Simulation summary

HSE03 gives Au5Cu3 intermetallic (I4mm) (under an applied pressure of 2 GPa) a V/N of 15.4 Å³ per atom.
PBEsol gives Ru2CoNiAl4 intermetallic (Immm) a V/N of 12.4 Å³ per atom.
MACE-MPA-0 (machine-learned potential) gives Zr8V intermetallic (I4/mmm) (remark: not the ground state) a V/N of 22.3 Å³ per atom.
PET-OMat-S (machine-learned potential) predicts that In3 Sb2 Sc3 Se4 (P-1) has a V/N of 26.7 Å³ per atom.
PBEsol predicts that SrAg2Te2 (strontium silver telluride) (I4/mmm) has a V/N of 26.5 Å³ per atom.
rVV10 predicts that CSe2 (P42/mnm) (at 2 GPa) has a V/N of 25.2 Å³ per atom.
HISS gives ScNb3C2P2 (P3m1) (-0.5% uniaxial strain along [1-100]) a V/N of 13.6 Å³ per atom.
SCAN gives Au (Cmcm) a V/N of 17.1 Å³ per atom. Experimentally, Au (Fm-3m) has a volume of 16.96 Å³/atom (diffraction).
PBEsol predicts that YRhH6 (yttrium rhodium hydride) (R-3m) has a V/N of 7.9 Å³ per atom.
OFR2 predicts that Br1 Ce2 Cl1 Se2 (P-4m2) has a V/N of 24.7 Å³ per atom.
PBEsol predicts that MnFe3Pd3Ni (Pmm2) (+2.4% biaxial strain in the (001) plane) has a V/N of 13.3 Å³ per atom.
PET-OMat-S (machine-learned potential) gives Sc8In2AlGa intermetallic (Imm2) (+3% biaxial strain parallel to (100)) a V/N of 23.0 Å³ per atom.